Computed values

At the DFT-PBE level, Cs₃HBr₂ (P6̄m2) (remark: without LO-TO splitting) shows a highest optical phonon frequency at Γ of 489 1/cm.
According to DFT-PBE, PtS (P42/mmc) (remark: without LO-TO splitting) has a highest optical phonon frequency at Γ of 453 1/cm.
At the DFT-PBE level, CsGeI₂Br (Pmmm) (remark: without LO-TO splitting) shows a highest optical phonon frequency at Γ of 128 1/cm.
At the DFT-PBEsol level, Ti₂SnO₆ (C222) (with the lattice vectors of SnGe₂O₆) (remark: without LO-TO splitting) shows a highest optical phonon frequency at Γ of 1070 1/cm.
At the PET-MAD-S 1.6 (machine-learned potential) level, La₂Pd₂Cd (P4/mbm) (remark: without LO-TO splitting) shows a highest optical phonon frequency at Γ of 128 1/cm.
According to PBE+D3(BJ), Zn₂NCl (P3m1) (ε_biax = +2% in the (0001) plane, all other strains zero) (remark: without LO-TO splitting) has a highest optical phonon frequency at Γ of 585 1/cm.
At the DFT-PBEsol level, ordered Mg₀.₅Zn₀.₅Te (P3m1) (+4.5% equibiaxial strain in (112̄0)) (remark: without LO-TO splitting) shows a highest optical phonon frequency at Γ of 241 1/cm.
According to GFN1-xTB (tight binding), IrCo₃Si₄ (R3) (uniaxial strain ε = -1% along [0001]) (remark: without LO-TO splitting) has a highest optical phonon frequency at Γ of 395 1/cm.
At the DFT-r2SCAN level, LiPdGa₂ (Fm3̄m) (ε_biax = +2.4% in the (001) plane, all other strains zero) (remark: without LO-TO splitting) shows a highest optical phonon frequency at Γ of 333 1/cm.
In experiments on C (Fd-3m), the highest zone-centre phonon is 1332 cm⁻¹ (diamond, single crystal, Raman). According to DFT-PBE, diamond (C) (remark: without LO-TO splitting) has a highest optical phonon frequency at Γ of 1289 1/cm.
According to DFT-PBE, TiNbRu₂ (P4/mmm) (remark: without LO-TO splitting) has a highest optical phonon frequency at Γ of 289 1/cm.
According to DFT-PBE, ordered PbTe₀.₂₅Se₀.₇₅ (Pm3̄m) (remark: without LO-TO splitting) has a highest optical phonon frequency at Γ of 95 1/cm.
Experiment gives unstrained Se (trigonal, P3121) a highest zone-centre phonon of 237 cm⁻¹ (A1 mode, Raman scattering). At the PBE+D3(BJ) level, Se (P3₁21) (+2% equibiaxial strain in (0001)) (remark: without LO-TO splitting) shows a highest optical phonon frequency at Γ of 207 1/cm.
At the DFT-PBE level, Ti₂Ga (P6₃/mmc) (P = 7.5 GPa) (remark: without LO-TO splitting) shows a highest optical phonon frequency at Γ of 316 1/cm.
In the lab, InP (zincblende, F-43m) shows a highest zone-centre phonon of 308.2 cm⁻¹ (4.2 K, quoted from earlier work). At the DFT-PBE level, WZ InP (remark: without LO-TO splitting) shows a highest optical phonon frequency at Γ of 314 1/cm.
At the DFT-PBEsol level, InScO₃ (R3̄c) (remark: without LO-TO splitting) shows a highest optical phonon frequency at Γ of 642 1/cm.
At the PET-OMat-S (machine-learned potential) level, Hf₂Nb₃C₂N₃ (C2/m) (remark: without LO-TO splitting) shows a highest optical phonon frequency at Γ of 621 1/cm.
According to PET-MAD-S 1.6 (machine-learned potential), MgInTe₂I (P2/m) (remark: without LO-TO splitting) has a highest optical phonon frequency at Γ of 269 1/cm.
According to PET-OMat-S (machine-learned potential), TaW3N4 (P-3m1) (remark: without LO-TO splitting) has a highest optical phonon frequency at Γ of 551 1/cm.
At the PET-OMat-S (machine-learned potential) level, RbLiTa₂O₆ (Fm3̄m) (P = 2.5 GPa) (remark: without LO-TO splitting) shows a highest optical phonon frequency at Γ of 926 1/cm.
According to DFT-PBE, Li₂SrGa₂ (I4/mmm) (+3% equibiaxial strain in (001)) (remark: without LO-TO splitting) has a highest optical phonon frequency at Γ of 322 1/cm.
According to DFT-r2SCAN, Li2AuSn (F-43m) (remark: without LO-TO splitting) has a highest optical phonon frequency at Γ of 340 1/cm.
At the PET-OMat-S (machine-learned potential) level, CdCo₃O₄ (P3m1) (remark: without LO-TO splitting) shows a highest optical phonon frequency at Γ of 535 1/cm.
At the DFT-PBE level, TaSi₂ (I4/mmm) (remark: doubtful: differences from other cells or methods may come from unequal k-meshes, smearings or other settings; without LO-TO splitting) shows a highest optical phonon frequency at Γ of 339 1/cm.
At the SevenNet-0 (machine-learned potential) level, Ba₂SnRuO₆ (P4/mmm) (remark: without LO-TO splitting) shows a highest optical phonon frequency at Γ of 620 1/cm.
As measured, NbP (non-centrosymmetric body-centred tetragonal (NbAs type), I41md) at ambient pressure has a highest zone-centre phonon of 389.2 cm⁻¹ (single crystal, 300 K, polarized micro-Raman). According to DFT-PBEsol, NbP (I4₁md) (P = 6 GPa) (remark: without LO-TO splitting) has a highest optical phonon frequency at Γ of 405 1/cm.
At the DFT-PBEsol level, a 2D form of GeSe (remark: without LO-TO splitting) shows a highest optical phonon frequency at Γ of 238 1/cm.
In experiments on GeO2 (rutile, P42/mnm), the highest zone-centre phonon is 870 cm⁻¹ (B2g Raman). At the CHGNet 0.3.0 (machine-learned potential) level, beta-quartz GeO₂ (remark: without LO-TO splitting) shows a highest optical phonon frequency at Γ of 889 1/cm.
At the DFT (LDA) level, Cs₂Nb₂I₃Br₃ (Amm2) (-0.5% equibiaxial strain in (001)) (remark: without LO-TO splitting) shows a highest optical phonon frequency at Γ of 295 1/cm.
According to PET-OMat-S (machine-learned potential), ordered W₀.₅Mo₀.₅O₃ (Fm3̄m) (remark: without LO-TO splitting) has a highest optical phonon frequency at Γ of 964 1/cm.
According to PET-OMat-S (machine-learned potential), Nb₂N₃ (P3̄m1) (remark: without LO-TO splitting) has a highest optical phonon frequency at Γ of 1057 1/cm.
At the PET-OMat-S (machine-learned potential) level, Ga₃PAs₂ (Imm2) (remark: without LO-TO splitting) shows a highest optical phonon frequency at Γ of 339 1/cm.